Simulation summary

| compound | symmetry | method | energy of formation [eV/atom] | expt. |
|---|---|---|---|---|
| loellingite FeAs₂ | - | SevenNet-0 (machine-learned potential) | -0.3 | formation enthalpy = -86 kJ/mol (powder, high-temperature calorimetry by Stolyarova) |
| InAuSb₂ | P-4m2 | HSE06 hybrid DFT | 0.0 | - |